DFT results

NiCoW₂Si₂ (Ama2) by r2SCAN -> ΔHf -0.40 eV per atom
FeLiBO₃ (P6₃/m) by r²SCAN+U -> ρ 3.43 g/cc, energy above the convex hull of competing phases 67 meV atom⁻¹
NaLi2YP2 (P-3m1) by PBEsol -> Debye sound velocity 4.25 km s⁻¹, maximum sound velocity over all directions 7.01 km s⁻¹, slowest speed of sound in any crystal direction 3.12 km s⁻¹, longitudinal acoustic impedance of the polycrystalline aggregate 18.4 MRayl, minimum lattice thermal conductivity at 300 K (Cahill model) 1.01 W m-1 K-1
GaIrV₄C₂ (P-6m2) by r2SCAN -> total magnetic moment per atom 0.00 Bohr magnetons per atom
TcCrLiO₄ (P4₁22) by r²SCAN+U -> ΔHf -2.13 eV per atom
NaBrO₄ (Cmcm) by PBE -> calculated band-gap energy 3.13 eV
Heusler SnCuRh₂ (Fm-3m) by r2SCAN -> centroid of the occupied copper d states -2.32 eV
Pt₃La₂RbAs₃ (P-6m2) by r2SCAN -> total magnetic moment per atom 0.00 Bohr magnetons per atom
Fe₂Mn₂O₅ (Cmcm) by r²SCAN+U -> total magnetic moment per atom 0.00 Bohr magnetons per atom
GaFeCo₂ (Pm-3m) by PBE -> ρ 8.60 g/cc, energy above the convex hull of competing phases 37 meV atom⁻¹, cohesive energy per atom 4.58 eV per atom, electronic DOS g(EF) 0.24 per eV per atom
YMn4Cu4Al4 (I4/mmm) by r2SCAN -> electronic DOS g(EF) 0.439 per eV per atom
SrMn2P2F (I4/mmm) by r2SCAN -> atomic volume 18.7 Å³/atom
OsSbP (P21/c) by r²SCAN+rVV10 -> ΔHf -0.26 eV per atom
SnMn₂Sc (Fm-3m) by r2SCAN -> maximum local moment m_max 3.63 μ_B, magnetization 0.00 T, magnitude of the spin polarisation P at the Fermi energy 0.0 %, magnetic energy difference ΔE = E_other − EFM (lowest-energy other order) -21.3 meV per magnetic atom
NO2Br (Cmc21) by r²SCAN+rVV10 -> ρ 2.61 g/cc, energy above the convex hull of competing phases 88 meV atom⁻¹, cohesive energy per atom 3.08 eV per atom
BaPd3Ge2 (Imma) by r2SCAN -> ΔHf -0.65 eV per atom
CuAu3S2 (P-1) by r2SCAN -> total (electronic + ionic) dielectric constant 9.5
USb2 (P4/nmm) by r2SCAN -> maximum local moment m_max 2.30 μ_B, magnetization 0.00 T, magnitude of the spin polarisation P at the Fermi energy 0.0 %, magnetic energy difference ΔE = E_other − EFM (lowest-energy other order) -79 meV per magnetic atom; vs observed: ordered moment = 1.88 μB (for U)
La₃SbSe₃ (P2₁3) by HSEsol -> ΔHf -2.08 eV per atom
Cd (P-3m1) by r2SCAN -> ρ 8.10 g/cc, energy above the convex hull of competing phases 41 meV atom⁻¹, cohesive energy per atom 1.03 eV per atom, electronic DOS g(EF) 0.31 per eV per atom; vs observed: Cd (P63/mmc): cohesive energy = 1.16 eV per atom (sublimation energy); Cd (hexagonal, P63/mmc): density = 8.65 g/cm³ (298 K)
Eu2HIF2 (P-3m1) by r²SCAN+rVV10 -> ρ 6.67 g/cc, energy above the convex hull of competing phases 40 meV atom⁻¹, cohesive energy per atom 4.44 eV per atom
Fe₂NaCl₇ (C2/c) by r²SCAN+U+rVV10 -> calculated band-gap energy 1.96 eV
Ni₂Fe₂SiP (P2₁/m) by r2SCAN -> total magnetic moment per atom 0.00 Bohr magnetons per atom
Be₂YbAs₂ (P-3m1) by r2SCAN -> calculated band-gap energy 0.00 eV
wurtzite-derived MgGeN₂ by AFQMC on the volume (against r²SCAN) -> auxiliary-field quantum Monte Carlo correction to the volume 0.7 %
SnAlSrH (P3m1) by r2SCAN -> ρ 4.34 g/cc, energy above the convex hull of competing phases -65 meV atom⁻¹, cohesive energy per atom 3.29 eV per atom
AuBa₂P (R-3m) by r2SCAN -> ΔHf -1.05 eV per atom
stannite CdCu₂GeSe₄ (I-42m) by r2SCAN -> atomic volume 23.1 Å³/atom
VSc₅C₄F₄ (P3m1) by r²SCAN+rVV10 -> total magnetic moment per atom 0.00 Bohr magnetons per atom
Al₇Ni₃Yb₆O₂₄ (I-43d) by a learned potential, on a structure that the potential relaxed and DFT didn't -> volume after relaxation with a machine-learning interatomic potential instead of DFT 10.66 Å³/atom, E_f (MLIP energy and geometry, not DFT-relaxed) -3.109 eV per atom, MLP-predicted formation energy with respect to competing phases for a structure relaxed by the MLP only, without DFT 53 meV atom⁻¹
ScYCl₃ (C2/m) by r²SCAN+rVV10 -> ρ 3.39 g/cc, energy above the convex hull of competing phases 27 meV atom⁻¹, cohesive energy per atom 4.63 eV per atom
NaGdCuI5 (C2) by r2SCAN -> maximum local moment m_max 7.00 μ_B, magnetization 0.27 T, magnetic energy difference ΔE = E_other − EFM (lowest-energy other order) 0.0 meV per magnetic atom